First-principles data

[r2SCAN] TaMoN (P4/nmm): unit cell dimension a = 3.081 Å, c-axis lattice parameter = 7.829 Å, ρ = 13.00 g cm⁻³, mean nearest-neighbour (NN) spacing = 2.196 Å, mean nearest-neighbour distance of Mo = 2.192 Å; vs measured: a = 3.081, c = 7.8 Å (diffraction)
[HSE06] LaPtGe2 (Cmcm), (001) surface, 4.4 Å film: work function = 4.04 eV
[r2SCAN] ScTaCo2Bi2 (Pmn21), (100) surface, 6.4 Å film: mean nearest-neighbour (NN) spacing = 2.523 Å, slab thickness between the outermost nuclei = 4.850 Å, minimum distance between any two atoms = 2.346 Å
[LDA] Ag2ZnSiO4 (I-4), (100) surface, 4.9 Å film: valence band maximum below the vacuum level = 5.71 eV
[r2SCAN] LaNiO6I(11-20) surface (P312), thickness t = 5.2 Å: surface energy γ = 1.07 J/m2
[AM05] Y2PdCuAl4 (Amm2), (010) surface, 6.4 Å film: average DOS within approximately ±0.2 eV of the Fermi level = 0.787 states/eV per atom
[HSE06] HfNb2Si2, (100) film, about 10 Å thick (on the ordered crystal's own axes), with Ti for the outermost Nb (remark: doubtful): work function = 3.95 eV
[r2SCAN] lanthanum diphosphide (Cc), Sr-for-La substitution (site 3 of 4), site fraction 1/8: energy of substitution = 1.74 eV
[r2SCAN+D3(BJ)-ATM] MgGaAlO4 (C2/m), Cd-for-Ga substitution, site fraction 1/6: total magnetization of the cell = 1 μ_B, largest on-site spin moment = 0.262 μ_B
[r2SCAN] GeSi7C7Sn (Pmm2), neutral C self-interstitial, 32-atom simulation cell: max. displacement of host atoms = 0.744 Å
[LDA] Zn2In3(100) surface (P4/mbm), thickness t = 3.6 Å: surface energy γ = 0.90 J/m2
[r2SCAN] Sc4AgZn (P4/mmm): unit cell dimension a = 3.292 Å, c-axis lattice parameter = 11.84 Å, ρ = 4.569 g cm⁻³, mean nearest-neighbour (NN) spacing = 2.915 Å, minimum distance between any two atoms = 2.873 Å